Calculated properties

Calculations on the (010) InSb₃Se₂Te₄ surface (space group Cm, No. 8) (film 6.3 angstroms in thickness) with DFT-PBE (remark: doubtful: the gap is so narrow that the bands may be crossed or inverted) yield a calculated band gap of 0.09 eV.
Calculations on Li_Zn in ordered ZnTe₀.₂₅Se₀.₇₅ (space group P4̄3m, No. 215) (1 in every 16 substituted) with DFT-PBEsol (remark: doubtful: it includes the strain energy of another functional's geometry) yield a substitution energy of -0.22 eV.
Calculations on a two-dimensional structure of SnPt₂S₂Te₄ with DFT-HSE06 yield an electron affinity of 4.12 eV.
With HSEsol, we obtain for S_N (site 1 of 2) in phenacite-type germanium nitride (1 in every 16 substituted) (remark: doubtful) a net spin moment of the cell of 0.000 μB and a largest spin moment on one atom of 0.000 μB.
With r²SCAN+D3(BJ), we obtain for the (100) orthorhombic perovskite lanthanum scandate surface (film 5.8 angstroms in thickness) a calculated band gap of 3.79 eV. In the lab, bulk LaScO3 (Pnma) shows a band gap of 6.0 eV (onset of optical conductivity).
Calculations on the (112̄0) GaAlPSb surface (space group R3m, No. 160) (film 4.1 angstroms in thickness) with DFT (LDA) yield an ionization potential of 5.40 eV.
With DFT-PBEsol, we obtain for Al_Si in chalcopyrite magnesium silicon nitride (with 25% aluminum) a lattice constant a of 4.636 Å, a lattice constant c of 8.131 Å, a mean distance from the doped site to its 4 nearest neighbours of 1.874 Å and a change in volume per atom of 2.941 %.
With PBE+D2, we obtain for a two-dimensional structure of antimony selenide (space group Pnma, No. 62) (3L) an electron affinity of 4.21 eV. Experiment gives Sb2Se3 (Pnma) an electron affinity of 4.15 eV.